{"formula": "zircon-type holmium vanadate", "xc": "HSE06+D3", "remark": "4f levels left out", "calculated band gap [eV]": 4.61, "measured": "band gap 3.79 eV (optical absorption)"}
{"formula": "scheelite-type lead molybdenum oxide", "xc": "HSE06", "calculated band gap [eV]": 3.98}
{"formula": "chalcopyrite zinc tin diarsenide", "case": "structure relaxed with r2SCAN+rVV10", "xc": "mBJ", "calculated band gap [eV]": 0.78, "measured": "band gap 0.7 eV (polycrystal, thermal gap from Arrhenius slope of high-temperature conductivity)"}
{"formula": "copper aluminium ditelluride", "sg": "No. 122", "xc": "PBE+D3", "calculated band gap [eV]": 1.24, "measured": "band gap 2.06 eV"}
{"formula": "greenockite (cadmium monosulfide)", "case": "structure relaxed with r2SCAN+rVV10", "xc": "DD-RSH-CAM with spin-orbit coupling", "calculated band gap [eV]": 2.80, "measured": "band gap 2.42 eV (wurtzite, at Γ)"}
{"formula": "Cs2Hg6S7", "sg": "No. 102", "xc": "vdW-DF3-opt2", "calculated band gap [eV]": 0.62, "measured": "band gap 1.63 eV (tetragonal)"}
{"formula": "Ba2YCu4O8", "sg": "Cmmm", "xc": "HSE06+D3", "calculated band gap [eV]": 0.93}
{"formula": "triclinic disilver dimolybdate", "xc": "HSE06+D3", "calculated band gap [eV]": 3.28, "measured": "band gap 2.63 eV (diffuse reflectance)"}
{"formula": "diphosphorus pentaselenide", "sg": "No. 14", "case": "structure relaxed with r2SCAN+rVV10", "xc": "HSE06", "calculated band gap [eV]": 1.98}
{"formula": "Ba3Zr2S7", "sg": "P42/mnm", "xc": "vdW-DF3-opt2", "calculated band gap [eV]": 0.78, "measured": "band gap 1.28 eV (single crystal, 295 K, photoluminescence peak)"}
{"formula": "Zn2MoO4(TeO3)", "sg": "No. 4", "case": "based on the r2SCAN crystal structure", "xc": "G0W0@PBE", "calculated band gap [eV]": 5.61}
{"formula": "beta-gallium sesquioxide", "case": "based on the r2SCAN crystal structure", "xc": "QSGW", "calculated band gap [eV]": 6.34, "measured": "band gap 4.8 eV"}